Calculated properties

## 4H-BaMnO3 (P6_3/mmc), -1.5% biaxial strain in the (11-20) plane
GGA-PBEsol results
remark: not the ground state
net magnetization: 0.60 μB per atom

## cubic double perovskite Ba2O6WZn, -1.2% uniaxial strain along [110]
GGA-PBEsol results
mass density: 7.815 g/cm³
average nearest-neighbor distance: 2.125 angstrom
shortest O–X distance (X in the first shell): 1.927 angstrom
distance from O to its farthest first-shell neighbor: 2.141 angstrom
average lateral strain: 0.371 %

## orthorhombic FeO4Ta (F222)
PET-OMat-S (machine-learned potential) results
bulk modulus B: 167 GPa

## tetragonal C2InScZn (P-4m2)
HSE results
calculated E_gap: 1.21 eV

## SSeV, 2D form, -0.5% biaxial strain in its plane
GGA-PBE results
remark: without LO-TO splitting
highest-frequency Γ mode without LO–TO splitting: 408 cm-1

## Sr2Mn3O5 (C2/m)
PBE+U results
volume per atom: 14.2 Å³/atom

## 4H-Si, +2% biaxial strain in the (11-20) plane
GGA-PBE results
calculated direct band gap: 1.110 eV
experimental value: unstrained Si (phase not stated): smallest direct gap 3.4 eV (4.2 K, at Γ point)

## 3C-CSi
SevenNet-0+D3(BJ) (machine-learned potential) results
energy relative to the R3m phase: -2.86 meV per atom

## Te2P2O9 (Cc)
GGA-PBEsol results
volume per atom: 13.2 Å³/atom
experimental value: volume 13.21 Å³/atom (298 K, diffraction)

## hexagonal O3W (P6/mmm), at 8 GPa
rSCAN results
remark: doubtful: it includes the strain energy of another functional's geometry
ΔH relative to P4/ncc: 117.2 meV per atom

## trigonal Ge2Si3Sn (P3m1), +2% uniaxial strain along [1-100]
GGA-PBE results
density of states within about 0.2 eV of the Fermi energy: 0.063 states/eV per atom
E_strain: 2.995 meV per atom
uniaxial stress (tension positive): 2.110 GPa

## rock-salt CsF (Fm-3m)
GW (G0W0 from PBE) results
calculated direct band gap: 8.456 eV

## monoclinic C2N3Nb3Zr2 (Cm)
r²SCAN results
remark: doubtful
density of states at the Fermi energy: 0.321 states/eV per atom

## RuWN2 (R-3m)
GGA-PBEsol results
volume per atom: 9.8 Å³/atom

## trigonal C6Hf3Nb2Ta (P-3m1), -2.4% biaxial strain in the (11-20) plane
GGA-PBE results
density of states within about 0.4 eV of the Fermi energy: 0.284 states/eV per atom
E_strain: 29.01 meV per atom
average in-plane normal stress (+ tensile, − compressive): -16.17 GPa

## Ag2CuSn3 (P63/mmc)
MACE-MPA-0 (machine-learned potential) results
heat of formation: 0.02 eV/atom